Simulation summary

* tetragonal calcium cobalt silicide (CaCo2Si2) (I4/mmm): DFT-r2SCAN transport spin polarisation P_t (negative for minority spin) 0.00 %, lowest plasma frequency ω_p along any direction 3.72 eV, ħω_p (largest principal component) 4.91 eV, resistivity × mean free path (ρλ) 16.2 10⁻¹⁶ Ω m², ρλ along the best axis 12.8 10⁻¹⁶ Ω m², product of bulk resistivity and mean free path along the least favourable axis 18.8 10⁻¹⁶ Ω m²
* Ni4Ga3Sb (Im-3m): r2SCAN+rVV10 density 9.13 g/cm3, energy relative to the most stable decomposition products 203 meV per atom, cohesive energy (E_coh) 4.11 eV atom⁻¹, DOS(E_F) 0.25 per eV per atom
* orthorhombic calcium lutetium gallium oxide (CaLuGaO4) (Pnma): DFT-HSE06 E_f -2.9 eV atom⁻¹
* trigonal Sr3TeS2 (P-3m1): r2SCAN+rVV10 bulk modulus B 47 GPa
* orthorhombic cesium lead telluride (Cs2PbTe2) (Ibam), (211) surface: DFT-r2SCAN surface energy σ 0.1 J/m²
* tetragonal palladium selenide (PdSe) (P42/mmc): r2SCAN+rVV10 E_f -0.3 eV atom⁻¹
* rhombohedral aluminum rhodium fluoride (Al4RhF15) (R32), (10-11) surface: DFT-r2SCAN (remark: may be polar) surface energy σ 1.2 J/m²
* orthorhombic antiperovskite Ba3SiO: DFT-HSE06 calculated bandgap 0.5 eV [expt.: band gap = 0.62 eV (orthorhombic inverse perovskite, ceramic, 300 K, diffuse reflectance)]
* tetragonal manganese copper arsenide (MnCu3As2) (P4/nmm): DFT-r2SCAN E_f -0.1 eV atom⁻¹
* triclinic Hf2Zr4SiBr12 (P-1), (10-3) surface: r2SCAN+rVV10 (remark: perhaps lowered by a distortion) surface energy σ 0.3 J/m²
* SmPt3Ge (P4/nmm), (201) surface: RPBE RPBE E_ads(CO2, molecular) -0.18 eV
* Ti3N (P6322): DFT-r2SCAN bulk modulus B 169 GPa
* TiSi2O6 (C2): DFT-r2SCAN density 2.58 g/cm3, energy relative to the most stable decomposition products 53 meV per atom, cohesive energy (E_coh) 6.52 eV atom⁻¹
* HgBe4Te5 (I-4m2): DFT-HSE06 calculated direct band gap 2.23 eV, calculated band-gap energy (incl. SOC) 1.65 eV
* trigonal copper scandium titanium nitride (CuScTi2N4) (P-3m1): DFT-r2SCAN magnetic moment per atom 0.0 μB per atom
* SrCaO2 (I-42d): DFT-r2SCAN average volume per atom 20 Å3/atom
* Pd5Pb2Ge (Pbam): DFT-r2SCAN magnetic moment per atom 0.0 μB per atom
* Ca2Si5N8 (Cc): DFT-HSE06 E_f -1.3 eV atom⁻¹
* tetragonal calcium cobalt silicide (CaCoSi) (P4/nmm), (001) surface: DFT-r2SCAN surface energy σ 0.5 J/m²
* TlCo3S5 (C2/m): r2SCAN+rVV10 magnetic moment per atom 0.0 μB per atom
* orthorhombic lanthanum nickel phosphide (La2NiP) (Cmcm), (101) surface, no spin: DFT (LDA) surface energy σ 0.9 J/m²
* trigonal intermetallic Rh2In2Sn (P-3m1): DFT-r2SCAN shear modulus G 55 GPa, Young's modulus 146 GPa
* tetragonal intermetallic MgPtZn2 (I4/mmm): DFT-PBEsol magnetic moment per atom 0.0 μB per atom
* rhombohedral sodium lithium hydride (NaLi4H5) (R-3m): DFT-HSE06 calculated direct band gap 4.51 eV
* MnAl30SiO48 (P1): DFT-r2SCAN density 4.12 g/cm3, energy relative to the most stable decomposition products 124 meV per atom, cohesive energy (E_coh) 6.29 eV atom⁻¹
* rhombohedral Sn2SbTe (R3m): r2SCAN+rVV10 calculated bandgap 0.0 eV
* orthorhombic Hf2Nb3BeGeSi2 (Pnma): DFT-PBEsol average volume per atom 16 Å3/atom
* Pr2IrAg (P21/m): DFT-r2SCAN density 9.30 g/cm3, energy relative to the most stable decomposition products -25 meV per atom, DOS(E_F) 0.65 per eV per atom
* Ta2ReC2 (I4/mmm): DFT-PBEsol E_f -0.5 eV atom⁻¹
* monoclinic lanthanum thorium aluminum germanide (La5ThAlGe5) (P21/m): DFT-PBEsol magnetic moment per atom 0.0 μB per atom
* monoclinic sodium cobalt oxide (NaCo2O4) (P21/m): r2SCAN+U+rVV10 shear modulus G 53 GPa, Young's modulus 135 GPa
* orthorhombic silver cadmium aluminum sulfide (AgCd2AlS4) (Pmn21), (110) surface: r2SCAN+rVV10 ionization energy 6.2 eV